[PBEsol] SnPbSi2 (space group R3m, No. 160): theoretical density = 5.658 g/cm3, average nearest-neighbor distance ⟨d_NN⟩ = 2.547 Å, cell length a = 4.254 Å, lattice parameter c = 42.94 Å, average distance from Si to its 4 nearest neighbors = 2.553 Å, average distance from Pb to its 4 nearest neighbors = 2.742 Å
[PBEsol] InVO4 (space group Cmcm, No. 63), -1.6% uniaxial deformation along [100]: average volume per atom = 13.5 Å3/atom [experiment: unstrained InVO4 (Cmcm): volume = 13.53 Å³/atom (diffraction)]